{"compound": "Mg-Au-Zn compound MgAu6Zn5", "space_group": "C2/m", "system": "neutral C interstitial, vs. pure elements, 24 atoms/cell", "method": "PET-OMat-S (machine-learned potential)", "formation energy E_f [eV]": 3.6}
{"compound": "FePt4Ni4", "space_group": "I4/mmm", "system": "(110) surface, 11.1 Å film", "method": "WC", "workfunction [eV]": 5.3}
{"compound": "Sc-Rh-Pt compound ScRh2Pt", "space_group": "P4/mmm", "method": "DFT-HSE06", "bulk modulus B [GPa]": 214}
{"compound": "Pu2O2S", "space_group": "P-3m1", "system": "(11-20)-oriented surface, 7.6 Å thick film", "method": "PBEsol+SOC", "largest local spin magnetic moment μ_spin [μB]": 4.601, "maximum absolute m_orb over all atomic sites [μB]": 2.344}
{"compound": "1T-HfS2", "method": "r2SCAN+D3(BJ)+SOC", "calculated maximum gap around the Fermi energy [eV]": 1.384, "calculated HOMO-LUMO gap [eV]": 1.384, "expt.": "band gap 2.0 eV (1T layered)"}
{"compound": "calcium zinc germanide CaZn3Ge2", "space_group": "C2/m", "system": "(100)-oriented surface, 7.2 Å thick film", "method": "HSE12s", "workfunction [eV]": 3.7}
{"compound": "titanium copper germanide TiCu2Ge", "space_group": "P4/mmm", "method": "MS1", "remark": "doubtful: it includes the strain energy of another functional's geometry", "E_f [eV atom⁻¹]": -0.3}
{"compound": "RhAsP", "space_group": "P21/c", "method": "DFT-HSE06", "average distance d_avg from Rh to the 7 nearest atoms [angstrom]": 2.455}
{"compound": "Ca-Ir-Ga compound Ca2Ir2Ga", "space_group": "Immm", "method": "MS1", "density of states N(E) averaged over approximately E_F ± 0.4 eV [states/eV per atom]": 0.483}
{"compound": "CaHf3N", "space_group": "R-3m", "method": "SevenNet-0 (machine-learned potential)", "V/N [Å3/atom]": 19}
{"compound": "cadmium mercury zinc selenide CdHg2Zn2Se5", "space_group": "R3m", "system": "(11-20)-oriented surface, 6.3 Å thick film", "method": "HISS", "EA [eV]": 4.0}
{"compound": "Ti-Co-Al compound TiCoAl", "space_group": "Cmcm", "system": "neutral Ti vacancy, vs. pure elements, 36 atoms/cell", "method": "r2SCAN+rVV10", "formation energy E_f [eV]": 3.0}
{"compound": "lithium iron chloride LiFeCl4", "space_group": "I-4", "system": "(100)-oriented surface, 11.1 Å thick film", "method": "SCAN+rVV10", "magnetic moment [Bohr magnetons per atom]": 0.8}
{"compound": "ZnMgGeO4", "space_group": "Imma", "method": "vdW-DF-C09", "V/N [Å3/atom]": 10}
{"compound": "strontium magnesium palladium antimonide Sr2MgPd4Sb3", "space_group": "P-4m2", "method": "DFT-r2SCAN", "a-axis length [angstrom]": 4.591, "c [angstrom]": 10.83}
{"compound": "V-Ni compound VNi3", "space_group": "P6_3/mmc", "method": "DFT-HSE06", "V/N [Å3/atom]": 11, "expt.": "VNi3 (I4/mmm): volume 11.14 Å³/atom (diffraction)"}
{"compound": "magnesium lead sulfide MgPb4S5", "space_group": "Immm", "system": "neutral S vacancy (site 3 of 3), vs. pure elements, 30 atoms/cell", "method": "TM", "remark": "doubtful: it includes the strain energy of another functional's geometry", "formation energy E_f [eV]": 2.2}
{"compound": "Hf2Co4Si3Ge", "space_group": "Amm2", "method": "RPA@r2SCAN", "E_f [eV atom⁻¹]": -0.5}
{"compound": "wolframite-type MoNiO4", "system": "Re incorporated on the Ni sublattice, substituted fraction x = 1/4", "method": "DFT-HSE06", "remark": "not the ground state; doubtful: the result may have an error that comes from the set-up or the analysis", "largest local spin magnetic moment μ_spin [μB]": 1.718}
{"compound": "PbSnSSe", "space_group": "Cm", "system": "(010) surface, 10.6 Å film", "method": "DFT (LDA)", "calculated minimum vertical band gap [eV]": 1.034}
{"compound": "cubic SnO2", "space_group": "Pa-3", "method": "DFT-r2SCAN", "a-axis length [angstrom]": 5.109}
{"compound": "zirconium titanium carbide ZrTi5C6", "space_group": "C2/m", "system": "(010)-oriented surface, 9.3 Å thick film", "method": "DFT-r2SCAN", "workfunction [eV]": 3.8}
{"compound": "W5Mo3", "space_group": "Pmm2", "system": "neutral W vacancy (site 1 of 5), 32-atom cell, W-rich", "method": "r2SCAN+SOC", "remark": "doubtful: it includes the strain energy of another functional's geometry", "formation energy E_f [eV]": 3.6}
{"compound": "ordered Ba0.5Sr0.5Cl2", "space_group": "R-3m", "system": "(11-20)-oriented surface, 10.0 Å thick film", "method": "rMS-RPBEl", "remark": "doubtful: it includes the strain energy of another functional's geometry", "E_surf [J m⁻²]": 0.2}